Calculated properties

calcium gallium oxide (Ca₅Ga₆O₁₄) (space group Cc) was studied in r2SCAN, where its V/N equals 13 Å³ per atom.
Within PBEsol, β-Ta (space group P4₂/mnm) is found to have a V/N of 18 Å³ per atom. In experiments on Ta (P-421m), the volume is 18.34 Å³/atom (diffraction).
Within r2SCAN, the Sr-Ir-Ga compound Sr₂IrGa₃ (space group P6̄m2) is found to have a V/N of 25 Å³ per atom.
Within r2SCAN+rVV10, LaScSe3 (space group Pnma) is found to have a V/N of 26 Å³ per atom.